ordered In0.5Al0.5As0.75Sb0.25 (Pm) by r2SCAN → average volume per atom 27.1 A^3/atom
Ni4SiGe3 (Pm), +1% uniaxial strain along [010] by PBE → average volume per atom 13.5 A^3/atom
Ba2Zr2Ti3O12 (R-3) by rigid-ion Morse (force field) → average volume per atom 13.3 A^3/atom
WMoCuAl5 (P4/mmm), (001)-plane biaxial strain: +0.8% by EAM (force field) → average volume per atom 16.2 A^3/atom
SrSc2TiO6 (R32) by MACE-MPA-0 (machine-learned potential) → average volume per atom 13.0 A^3/atom
Sc3InN4 (P4/mmm), +1% uniaxial strain along [100] by PBEsol → average volume per atom 11.6 A^3/atom
ordered Sc0.5Al0.5N (R-3m) by MACE-MPA-0 (machine-learned potential) → average volume per atom 10.0 A^3/atom
Sb (P63/mmc) by LDA → average volume per atom 26.1 A^3/atom [measured: volume = 25.11 Å³/atom (diffraction)]
SrTiNi2Bi2 (R3m) by MACE-MPA-0 (machine-learned potential) → average volume per atom 23.3 A^3/atom
SiAl7 (P4/mmm) by BLYP → average volume per atom 17.4 A^3/atom
ordered Cd0.4Hg0.6Se0.4Te0.6 (Imm2), (001)-plane biaxial strain: +3% by PBEsol → average volume per atom 32.5 A^3/atom
InBiS2 (P3m1) by PBEsol → average volume per atom 35.7 A^3/atom
BaHgO2 (R-3m) by PBE+D3(BJ) → average volume per atom 24.7 A^3/atom [measured: BaHgO2 (P6322): volume = 20.59 Å³/atom (diffraction)]
TiSiTe2 (Pmm2) by rev-vdW-DF2 → average volume per atom 25.0 A^3/atom
InAlSe3 (Cm) by r2SCAN → average volume per atom 24.6 A^3/atom
YPb3 (Pm-3m) by SCAN → average volume per atom 28.1 A^3/atom [measured: volume = 28.05 Å³/atom (diffraction)]